mixed-valence perovskite CsAuCl3; DFT-PBE (remark: without LO-TO splitting); highest phonon wavenumber at q = 0 (without LO–TO splitting) 322 cm⁻¹
trigonal WMo3Se7Te in #156; PBE+D3(BJ); mean atomic volume 20.3 Å³ per atom
GaTe in P63/mmc, on the lattice of GaSe; optB86b-vdW; calculated electronic band gap 0.00 eV [experiment: unstrained GaTe (layered, C2/m): band gap 1.66 eV (300 K)]
rhombohedral Li2TaNbO6 in #146, uniaxial ε_[0001] = -2.25%, ε_⊥ = 0; PET-MAD-S 1.6 (machine-learned potential); strain energy 4.230 meV atom⁻¹; uniaxial stress (tension positive) -5.768 GPa
ordered InCl0.5Br0.5, nanosheet, biaxial strain ε_∥ = +1%; WC; electron band mass 0.34 m_0
HfTaSe4, nanosheet, biaxial strain ε_∥ = +3%; DFT-r2SCAN; calculated electronic band gap 0.00 eV
tetragonal TiNbO4 in #115; DFT-PBEsol; electronic density of states near the Fermi level (within about 0.2 eV) 0.701 states/eV per atom; spin polarization near E_F 84.12 %; largest atomic spin magnetic moment 0.355 Bohr magnetons
hexagonal ordered GaSe0.5S0.5 in #187; PBE+D3(BJ); electron band mass 0.16 m_0
rhombohedral Ti2Si in #166; DFT-PBE; mean atomic volume 17.4 Å³ per atom
PAsO4 in Pnma; r²SCAN+D3(BJ); mean atomic volume 12.4 Å³ per atom [experiment: volume 12.71 Å³/atom (diffraction)]
cubic MnCrAl2 in #225, lattice fixed to that of MnCrGa2; DFT (LDA); total magnetic moment per atom 1.05 μB per atom
In4GaP3Sb2 in R3m; PET-MAD-S 1.6 (machine-learned potential); shear modulus (VRH average) 25.45 GPa; Young's modulus E in the Hill approximation 65.94 GPa; second-order elastic constant C11 86.53 GPa; second-order elastic constant C12 35.34 GPa; second-order elastic constant C13 32.88 GPa; second-order elastic constant C33 110.7 GPa
orthorhombic Cu2NiSn in #59, (001)-plane biaxial strain: +3%; DFT-PBE; electronic density of states near the Fermi level (within about 0.2 eV) 0.470 states/eV per atom; strain energy 11.82 meV atom⁻¹; average in-plane stress (tensile positive) 4.090 GPa
trigonal YAlN2 in #156; revPBE; formation energy per atom -1.28 eV atom⁻¹
PtS2 in Pa-3; PBE+D3(BJ); electronic density of states near the Fermi level (within about 0.4 eV) 0.643 states/eV per atom; shear modulus (VRH average) 47.73 GPa; Young's modulus E in the Hill approximation 129.3 GPa; energy difference ΔE with respect to the P63mc phase 202.9 meV atom⁻¹
orthorhombic ordered W0.25Mo0.75N in #64; PET-MAD-S 1.6 (machine-learned potential) (remark: doubtful: the cells may differ in a second way, such as a distortion that only some of them made, so their differences needn't come from the stated change); mean atomic volume 10.0 Å³ per atom